According to r2SCAN+rVV10, the (001) facet of GaCl<sub>3</sub> (gallium chloride) in Cmce (remark: about 0.4 eV more on a face of like energy) has a semilocal electron affinity of 3.73 eV and a semilocal ionisation energy of 8.13 eV. At the r2SCAN meta-GGA level, the (001) facet of ZrRhGe<sub>2</sub> in Pbam shows an adsorption energy of H2O by r2SCAN of -1.20 eV, an adsorption energy of NH3 by r2SCAN of -1.35 eV and an adsorption energy of H2O less that of NH3 by r2SCAN of 0.15 eV. According to r2SCAN meta-GGA, the (112) surface of AcNbO4 in I41/a has a surface energy of 1.0 J/m2. According to r2SCAN meta-GGA, the (116) facet of Sr<sub>2</sub>Cu<sub>2</sub>ZnO<sub>2</sub>Te<sub>2</sub> in I4/mmm has a surface energy of 0.6 J/m2. At the an estimate of Ce³⁺'s light (PBEsol ΔSCF and a learned potential's force constants) level, Li<sub>8</sub>Sr<sub>3</sub>Ca<sub>3</sub>Si<sub>4</sub>N<sub>12</sub> in P2 shows an estimated Stokes shift of Ce³⁺ of 0.21 eV and an estimated width of each of Ce³⁺'s two emission bands at 300 K of 194 meV. According to r2SCAN meta-GGA, Fe<sub>6</sub>Co<sub>4</sub>AuGa in P4/mmm has a volume of 12 Å³/atom. According to r2SCAN meta-GGA, the (102) facet of AgScHfSe<sub>2</sub>S<sub>2</sub> in P4<sub>1</sub>22 (remark: may be polar) has a surface energy of 0.7 J/m2. At the r2SCAN+rVV10 level, Na<sub>2</sub>Mo<sub>6</sub>Se<sub>3</sub>S<sub>3</sub> in P-3 shows a mean surface energy of the equilibrium shape of 0.40 J/m², a share of the equilibrium shape on its main form of face of 86 %, a flatness of the equilibrium shape of 1, an elongation of the equilibrium shape of 4.4, a sphericity of the equilibrium shape of 0.73 and a formation energy of a 5 nm particle of -0.709 eV per atom. At the HSE06 hybrid DFT level, Sr<sub>3</sub>BrCl<sub>5</sub> in C2/m shows a calculated least direct gap of 6.28 eV. According to r2SCAN+rVV10, Pt<sub>2</sub>Br<sub>3</sub>F<sub>5</sub> in P2/c has a volume of 18 Å³/atom. According to r2SCAN+D4, HgScIO<sub>6</sub> in P-31c has a formation energy of -1.3 eV/atom. At the r2SCAN meta-GGA level, Cs<sub>3</sub>Mg<sub>2</sub>Cl<sub>7</sub> in I4/mmm shows a magnetic moment of 0.0 μB/atom. According to r2SCAN meta-GGA, MgNb<sub>12</sub>InSi<sub>4</sub>C<sub>6</sub> in P-6 has a magnetic moment of 0.0 μB/atom. According to r2SCAN meta-GGA, NiCu<sub>2</sub>Be<sub>2</sub>Ga in I4/mmm has a bulk modulus of 146 GPa. At the r2SCAN meta-GGA level, the (112) facet of CsTaN<sub>2</sub> in I-42d (remark: may be polar) shows a surface energy of 1.6 J/m2. According to r2SCAN meta-GGA, Sc<sub>5</sub>Zr<sub>10</sub>HgB<sub>28</sub>Bi in P3m1 has a calculated band gap of 0.0 eV.